First-principles data

RPA@r2SCAN predicts that WTiS2Se2 (P-6m2) has a heat of formation of -1.0 eV atom⁻¹. r2SCAN predicts that Si5CGe4 (No. 160) has a mean atomic volume of 19 Å³ per atom. r2SCAN gives Li4CdN2 (No. 166) an electron effective mass of 0.61 m₀. PET-MAD-S 1.6+D3(BJ) (machine-learned potential) gives PbCd4Te2Se3 (No. 8) a θD from elastic constants of 143.6 K. r2SCAN gives CdZnPb2As4 (No. 82) (in the MgZnPb2As4 lattice) a density of states N(E) averaged over approximately EF ± 0.2 eV of 0.040 states/eV per atom. PBEsol predicts that Ir6Zn3ZrAl2 (No. 71) ((100) in-plane biaxial strain of -0.75%) (remark: without LO-TO splitting) has a highest-frequency Γ mode without LO–TO splitting of 345 cm-1. r2SCAN+D3(BJ) gives wurtzite cadmium sulfide (uniaxial strain ε = +3% along [0001]) a calculated Eg (direct) of 1.518 eV. Experiment gives unstrained CdS (P63mc) a band gap of 2.42 eV. vdW-DF3-opt1 gives A15 Ta3Sn a density of states N(E) averaged over approximately EF ± 0.2 eV of 1.240 states/eV per atom. HSE06 gives NbCo2Cu (No. 225) ((001) in-plane biaxial strain of -0.75%) a density of states N(E) averaged over approximately EF ± 0.2 eV of 0.169 states/eV per atom, an average vF of 3.829 10⁵ m/s, a strain energy per atom of 1.004 meV/atom and a mean in-plane stress σ∥ (positive = tensile) of -1.588 GPa. SCAN gives NbAu2 (P6/mmm) a mean atomic volume of 17 Å³ per atom. In the lab, it shows a volume of 16.89 Å³/atom (diffraction). vdW-DF3-opt1 predicts that Zn2F3I (No. 8) has a harmonic average of the effective mass of holes over crystal directions of 1.044 m₀. r2SCAN predicts that Hf2ZrTa3Fe6 (No. 65) has a heat of formation of -0.1 eV atom⁻¹. HSE06 predicts that MgHg2Te3 (No. 44) (under 2 GPa pressure) has a mean atomic volume of 33 Å³ per atom. MACE-MPA-0 (machine-learned potential) predicts that TiFeCoSi (No. 216) ((001) in-plane biaxial strain of -0.75%) (remark: without LO-TO splitting) has a highest-frequency Γ mode without LO–TO splitting of 357 cm-1. r2SCAN gives Ga3Al2As4Sb (No. 160) (remark: doubtful) an electron effective mass of 0.07 m₀. PBEsol gives K2PdO2 (No. 36) a heat of formation of -1.1 eV atom⁻¹. PBEsol gives HfTiMoCo (P4mm) (remark: without LO-TO splitting) a highest-frequency Γ mode without LO–TO splitting of 265 cm-1. HSE06 predicts that Zr2Cr3Ir (No. 166) (in the Zr2V3Ir lattice) (remark: without LO-TO splitting) has a highest-frequency Γ mode without LO–TO splitting of 287 cm-1. PBEsol+DMFT predicts that NbPd2Al3 (No. 123) has a long-time d-shell moment in the paramagnet (maximum over sites) of 0.111 μB, a maximum instantaneous local moment of a d shell of 1.715 μB and an effective mass enhancement of 1.049. MACE-MPA-0 (machine-learned potential) predicts that AgNi5 (No. 47) has a bulk modulus K of 170 GPa. PBEsol predicts that PbSe2 (Pa-3) has a softest optical mode frequency at q = 0 (negative if unstable) of 12.80 cm-1, an average κL at 300 K of 0.518 W m⁻¹ K⁻¹ and an isotropic average of the lattice thermal conductivity tensor at 300 K in the absence of isotopic disorder of 0.518 W m⁻¹ K⁻¹. optB88-vdW predicts that Y4SiSeS2 (No. 10) (remark: doubtful: it includes the strain energy of another functional's geometry) has a heat of formation of -1.9 eV atom⁻¹. r2SCAN predicts that Sr3Sc2O5S (No. 123) has a unit-cell parameter a of 4.069 Å, a lattice constant c of 10.80 Å, a calculated density of 4.319 g/cm^3, a nearest-neighbor distance averaged over all atoms of 2.308 Å, a minimum first-shell distance around S of 3.325 Å and a longest S bond length in the first coordination shell of 4.069 Å. PBEsol gives Ba2CuO3 (No. 71) a density of states N(E) averaged over approximately EF ± 0.4 eV of 0.126 states/eV per atom. TPSSh predicts that HgCd3Se2Te2 (No. 35) has a calculated VBM–CBM gap of 0.8 eV. PBEsol predicts that Pt2CuAl3 (P-3m1) has a softest optical mode frequency at q = 0 (negative if unstable) of 55.72 cm-1, a ρph(300 K) in the ab plane of 11.49 μΩ-cm, a phonon-limited electrical resistivity ρc at 300 K of 19.53 μΩ-cm, an electron-phonon coupling constant λ of 0.470 and an electron MFP at 300 K of 13.76 nm. PBEsol predicts that RbMgAs (No. 129) (remark: without LO-TO splitting) has a highest-frequency Γ mode without LO–TO splitting of 288 cm-1. PBEsol predicts that ZnSc2In (Cmcm) has a Hill shear modulus of 38.13 GPa, a Young's modulus E in the Hill approximation of 98.48 GPa, a polycrystalline Poisson's ratio ν (Hill average) of 0.291, a longitudinal sound velocity vl (polycrystalline) of 4.791 km/s, a transverse elastic wave velocity in the polycrystal of 2.600 km/s and a θD from elastic constants of 318.8 K. WC predicts that La2NBi (No. 129) has a density of states N(E) averaged over approximately EF ± 0.2 eV of 0.141 states/eV per atom. MACE-MPA-0 (machine-learned potential) gives K2InGaH4 (No. 38) a heat of formation of -0.2 eV atom⁻¹. r2SCAN predicts that Ag2Bi2SeTe3 (C2/m) (remark: without LO-TO splitting) has a highest-frequency Γ mode without LO–TO splitting of 138 cm-1. PBEsol gives Ti3NbMoGe3 (P4mm) a calculated VBM–CBM gap of 0.0 eV.